Computed values

With mBJ, we obtain for SnGeSeTe in Pmc21 (+2% biaxial strain in the (100) plane, other dimensions held) a calculated minimum direct band gap of 1.063 eV.
With PW91, we obtain for ScYLu2O6 in R32 a calculated minimum direct band gap of 3.044 eV.
With HSE06@PBE, we obtain for ordered GeS0.125Se0.875 in Cm a calculated minimum direct band gap of 1.463 eV.
With HSE06@PBE, we obtain for a two-dimensional structure of ordered W0.5Mo0.5O3 a calculated minimum direct band gap of 3.861 eV.
Calculations on ordered InGa0.5Al0.5O3 in P-6m2 (+4.5% shear, axes [0001] and [11-20]) with HSE06@PBE yield a calculated minimum direct band gap of 3.418 eV.
With HSE06@PBE, we obtain for SnCSi2O8 in P3 a calculated minimum direct band gap of 4.531 eV.
Calculations on HfNiSi in F-43m (+0.75% axial strain in the [001] direction) with HSE yield a calculated minimum direct band gap of 1.559 eV.
With HSE06@PBE, we obtain for BaSrMgWO6 in F-43m a calculated minimum direct band gap of 4.670 eV.
With HSE06@PBE, we obtain for a sheet of Tl2O (+3% biaxial strain in its plane) a calculated minimum direct band gap of 1.672 eV.
Measurements on SiO2 (P42/mnm) find an optical gap of 8.75 eV (single crystal, 290 K, optical absorption threshold). Calculations on α-cristobalite SiO2 in P41212 with HSE06@PBE yield a calculated minimum direct band gap of 7.406 eV.
With SCAN, we obtain for a two-dimensional structure of BiGe2SbS5 a calculated minimum direct band gap of 0.922 eV.
Calculations on Lu2HgS4 in Fd-3m with LAK yield a calculated minimum direct band gap of 1.035 eV.